[PBEsol] ordered AlP0.75As0.25 [No. 160]: mean atomic volume = 21.1 Å³/atom
[PBEsol] beta-SrCN2 [No. 166], -0.8% biaxial strain in the (0001) plane: mean atomic volume = 16.7 Å³/atom [observed: unstrained SrCN2 (R-3m): volume = 17.12 Å³/atom (293 K, diffraction)]